Calculated properties

| Formula | Space group | System | Theory | Remark | Calculated direct gap Eg,dir [eV] | experiment |
|---|---|---|---|---|---|---|
| LaH2F | P6/mmm | - | GW (G0W0@PBE) | doubtful: the step to a band edge, which was taken from another method's bands, may not hold here | 3.608 | - |
| PbGeS2 | Pmc2_1 | - | rev-vdW-DF2 | - | 1.262 | - |
| Pb2ZrSnO6 | P4/mmm | at 16 GPa | r2SCAN | - | 3.002 | - |
| Al2AsP | P-4m2 | +1.5% uniaxial strain along [001] | PBE0@PBE | - | 2.794 | - |
| boron nitride (BN) | F-43m | +3% (111) biaxial strain, out-of-plane dimension fixed | PBE | - | 8.206 | BN (hexagonal (h-BN), P63/mmc): smallest direct gap = 6.45 eV (film, doped, 300 K, photocurrent excitation spectroscopy) |
| Bi2O2Se | R3m | on the lattice of Bi2O2Te | PW91 | - | 1.274 | - |
| wurtzite GaN | P63mc | - | RPBE | - | 2.013 | band gap = 3.5 eV (hexagonal, 0 K) |
| CuAlF4 | Cmmm | - | PBEsol | - | 0.542 | - |
| monoclinic hafnia | P2_1/c | (100) in-plane biaxial strain of -1.5% | HSE06@PBE | - | 5.831 | unstrained HfO2 (monoclinic, P21/c): smallest direct gap = 5.61 eV (powder, 300 K, diffuse reflectance) |
| strontium selenogallate (SrGa2Se4) | Cccm | - | HSE06@PBE | - | 2.846 | - |
| In2Al2S5O | C2 | [100] axis strained uniaxially by +1% | HSE06@PBE | - | 1.683 | - |
| cubic thallium(I) iodide | Pm-3m | - | B3PW91 | - | 2.674 | TlI (Cmcm): band gap = 2.8 eV |
| CsRbGe2Cl6 | Pm | - | revPBE+D3(BJ) | - | 3.778 | - |
| Cd3AlGaSnO8 | Cm | (010) in-plane biaxial strain of +2% | RPBE | - | 0.613 | - |
| GeSi5N8 | Pm | +1.6% (001) biaxial strain, out-of-plane dimension fixed | HSE06@PBE | - | 5.508 | - |
| AlTaO4 | Pbcn | - | LDA | - | 3.220 | - |